Formula	Space group	Functional	Atomic volume [A^3/atom]	observed
CuRb₂As	Cmcm, no. 63	r2SCAN+rVV10	30.2	-
Nb2N3	Immm	r²SCAN	12.1	-
Sc2Pd3Ga	P-3m1	r²SCAN	16.6	-
In₃ScS₆	R3, no. 146	r²SCAN	22.1	-
Zn₃Ru	P6₃/mmc, no. 194	r²SCAN	13.4	Zn3Ru (I4/mmm): volume 13.80 Å³/atom (293 K, diffraction)
WNaO₃	Im-3, no. 204	r²SCAN	11.5	WNaO3 (Pm-3m): volume 11.41 Å³/atom (diffraction)
LiSbSeS	Cc	r2SCAN+rVV10	22.4	-
Pd₇CdBrF₁₅	R3, no. 146	r2SCAN0	13.2	-
Tb₅CsS₈	C2/m, no. 12	r2SCAN+rVV10	27.2	-
Ba₃CdFe₄S₈O₃₂	P1, no. 1	r2SCAN+U	13.5	-
AlSr₃HO₄	I4/mcm, no. 140	r²SCAN	14.1	-
In₃₇Sc₄₇Li₆Cs₆Te₉₆	P-3m1, no. 164	r2SCAN+rVV10	30.5	-
Zn₂PCl	P2₁2₁2₁, no. 19	HSE06	24.1	-
SnCrSbO₆	P4₂nm, no. 102	r²SCAN	11.2	-
MgLi₆Te₄	Cmcm, no. 63	r²SCAN	25.4	-
LaMgBePN4	P1	HSE06	11.4	-